Task: estimate the GLLB-SC result for CdZn3Se4 in P-4m2 (+1.5% isotropic strain within the (110) plane).
Answer: calculated lowest direct bandgap 1.707 eV
Experiment gives CdZn3Se4 (alloy, F-43m) a band gap of 2.46 eV (film, 15 K, photoluminescence).

Task: estimate the GW (G0W0@r2SCAN) result for CuBC4N4 in P-43m (-0.8% biaxial strain in the (001) plane).
Answer: calculated lowest direct bandgap 5.286 eV